hybrid DFT (HSE06) run on Sn2Ge4SiC in #42 finished: Hill-averaged shear modulus GH = 55.26 GPa, Young's modulus E in the Hill approximation = 135.0 GPa, maximum zone-centre vibrational frequency of the computational cell = 573.3 1/cm, Poisson's ratio νH in the Hill approximation = 0.222, calculated Vickers hardness (empirical relation) = 8.345 GPa, isotropic aggregate VP = 5.349 km s⁻¹
r²SCAN+SOC run on SrCuO2 in #63 finished: theoretical Eg = 0.0 eV; vs measured: optical gap = 1.42 eV (roughly, for light polarised along the Cu–O chains, at 300 K, by optical absorption and photoreflectance, on a single crystal)
SevenNet-l3i5 (machine-learned potential) run on HfTaMn2 in #123 finished: atomic volume = 15 Å3/atom
OFR2 run on Ti2FeH2 in I4/mmm finished: atomic volume = 9 Å3/atom
hybrid DFT (HSE06) run on Li5NBr2 in Immm, at 12 GPa finished: theoretical Eg = 3.3 eV
DFT-PBEsol run on ScGaAl2N4 in #65, (100) in-plane biaxial strain of -1% (remark: without LO-TO splitting) finished: maximum zone-center phonon frequency (no LO-TO splitting) = 751 1/cm
DFT-PBEsol run on CaPtP in #194 finished: bulk elastic modulus = 101 GPa
HISS run on Be4SO3 in #38, (001) in-plane biaxial strain of -1% finished: theoretical Eg = 4.9 eV
TASK run on LuScO2S in #99, in the unit cell of LaScO2S finished: theoretical Eg = 4.0 eV
DFT-PBEsol run on Y2Pd4AlGa3 in #38 finished: atomic volume = 18 Å3/atom
PET-OMat-S (machine-learned potential) run on WV2C2Si in #194 (remark: without LO-TO splitting) finished: maximum zone-center phonon frequency (no LO-TO splitting) = 632 1/cm
PET-OMAD-S (machine-learned potential) run on Sr2AgCd in #38 finished: atomic volume = 32 Å3/atom